MgCd2Zn3O6 in Cm / DFT-PBE / calculated band gap 0.56 eV
Cu in Fm-3m / TPSS / calculated band gap 0.00 eV; vs observed: band gap 0 eV (a metal, no gap)
LiB<sub>3</sub>C<sub>3</sub> in Amm2, #38, nitrogen at the carbon position (NC) (next to 2 B and 1 C), 1 of 12 replaced / DFT-PBEsol / density of states within about 0.4 eV of the Fermi level 0.314 states/eV per atom
vanadium sulfide V<sub>5</sub>S<sub>4</sub> in I4/m, #87, nitrogen at the sulfur position (N<sub>S</sub>), 1 of 12 replaced / r2SCAN+rVV10 (remark: doubtful: it includes the strain energy of another functional's geometry) / substitution energy 1.13 eV
hafnium zirconium sulfide Hf<sub>2</sub>ZrS<sub>6</sub> in C2/m, #12, 2D form, 2 monolayers / PBE0@PBE / ionization energy 7.20 eV
aluminum antimonide AlSb, (110) surface plane, film 6.5 angstroms in thickness / WC (remark: doubtful: it includes the strain energy of another functional's geometry) / surface energy 0.66 J/m2
cadmium mercury telluride CdHg<sub>3</sub>Te<sub>4</sub> in Pmm2, #25, gallium at the mercury position (GaHg) (site 1 of 4), 1 of 12 replaced / PET-MAD-S 1.6+D3(BJ) (machine-learned potential) / substitution energy -0.49 eV
LaYO3 in P3m1 / DFT-HSE06 / calculated widest gap near the Fermi level 5.594 eV / calculated gap between filled and empty levels 5.594 eV
lanthanum tantalum oxide LaTaO<sub>4</sub> in I-4m2, #119 / DFT-PBEsol / volume 16.0 Å³/atom; vs observed: LaTaO4 (Cmc21): volume 13.72 Å³/atom (diffraction)
scandium aluminum nitride ScAl<sub>2</sub>N<sub>3</sub> in P6<sub>3</sub>mc, #186, neutral nitrogen monovacancy (VN) (next to 4 Al), supercell size: 48 atoms, reference: pure elements / r2SCAN+rVV10 (remark: doubtful: it includes the strain energy of another functional's geometry) / defect formation energy 6.11 eV
SnGeSe<sub>2</sub> in Pmc2<sub>1</sub>, #26, 2D form, 1L nanosheet / rev-vdW-DF2 / cleavage energy 0.51 J/m2
WC-type NbN in P-6m2, Sn substituting for Nb, under +0.75% of biaxial strain in the (0001) plane, 25% Sn / DFT-PBEsol / lattice constant a 2.956 Å / lattice constant c 2.954 Å / mean distance from the doped site to its 6 nearest neighbours 2.329 Å / change in volume per atom 3.731 %
In<sub>2</sub>SeS in P3m1, #156 / PET-OMat-S+D3(BJ) (machine-learned potential) / bulk modulus 30 GPa
TiTaAl<sub>2</sub> intermetallic in C2/m, #12, neutral titanium monovacancy (VTi) (next to 8 Al, 2 Ta and 2 Ti), supercell size: 36 atoms, reference: pure elements / r2SCAN+SOC (remark: doubtful: it includes the strain energy of another functional's geometry) / defect formation energy 2.37 eV
indium lithium oxide InLiO in P4/mmm, #123, (110) surface plane, film 10.7 angstroms in thickness / DFT-PBE / density of states within about 0.2 eV of the Fermi level 0.175 states/eV per atom
nickel silicide NiSi, (001)-oriented film, thickness ≈ 9 Å, Fe substituted for the outermost Ni / DFT-PBEsol / work function 4.62 eV
hexagonal Eu<sub>2</sub>O<sub>3</sub>(0001) surface, film 6.0 angstroms in thickness / SevenNet-0 (machine-learned potential) / surface energy 0.51 J/m2
half-Heusler MgCuBi(110) surface in F-43m, #216, film 4.5 angstroms in thickness / DFT-PBEsol (remark: doubtful) / density of states within about 0.2 eV of the Fermi level 0.167 states/eV per atom
hexagonal NbWTe₄ in P-6m2, neutral Oᵢ, supercell size: 24 atoms / rev-vdW-DF2 / density of states within about 0.4 eV of the Fermi level 0.230 states/eV per atom
magnesium cadmium zinc oxide MgCdZn<sub>4</sub>O<sub>6</sub> in Cm, #8 / MACE-MPA-0 (machine-learned potential) (remark: without LO-TO splitting) / top optical phonon 511 cm-1
PtCu<sub>2</sub> intermetallic in P-3m1, #164, (11-20) surface plane, film 6.7 angstroms in thickness / DFT (LDA) (remark: doubtful: it includes the strain energy of another functional's geometry) / surface energy 2.27 J/m2
Li<sub>8</sub>H<sub>6</sub>O<sub>6</sub>BrCl in Pm, #6 / DFT-PBEsol (remark: doubtful) / hole mass (harmonic mean over directions) 3.485 m_e
ScAlTaNbO8 in P2 / DFT (LDA) / calculated band gap 3.27 eV
cobalt nickel silicide CoNi<sub>2</sub>Si<sub>6</sub> in I4/mmm, #139, (100) surface plane, film 5.7 angstroms in thickness / DFT-PBEsol / density of states within about 0.2 eV of the Fermi level 0.481 states/eV per atom
orthorhombic PdS<sub>2</sub>(010) surface, film 8.4 angstroms in thickness / DFT-PBEsol / surface energy 0.64 J/m2
NiCo<sub>2</sub>SiGe in P-6m2, #187, copper at the nickel position (CuNi), (0001) biaxial strain ε<sub>∥</sub> = +1.5% (ordered-cell indexing), 1 of 6 sublattice sites / DFT-PBE / density of states within about 0.4 eV of the Fermi level 0.878 states/eV per atom / spin polarisation near the Fermi level -34.88 % / net spin moment of the cell 6.521 μB / largest spin moment on one atom 0.598 μB
Li<sub>3</sub>InGa intermetallic in R3m, #160, (11-20) surface plane, film 4.5 angstroms in thickness / DFT-PBE (remark: doubtful: it includes the strain energy of another functional's geometry) / surface energy 0.69 J/m2
MoReS4 in C2/m, sheet, 2 layers / PBE+D3(BJ) / work function 4.41 eV
tantalum niobium carbide Ta<sub>2</sub>NbC<sub>3</sub> in P-3m1, #164, (10-10) surface plane, film 10.9 angstroms in thickness / DFT-PBEsol / work function 4.25 eV
Fe, (001)-oriented film, thickness ≈ 13 Å, Mo substituted for the outermost Fe / WC / net moment 1.69 μB/atom
FeTeS in Pmn21, (100) surface, 7.2 Å film / LAK (remark: doubtful: it includes the strain energy of another functional's geometry) / surface energy 0.94 J/m2
TiWCP(11-20) surface in R3m, #160, film 6.3 angstroms in thickness / DFT-PBE / density of states within about 0.2 eV of the Fermi level 0.698 states/eV per atom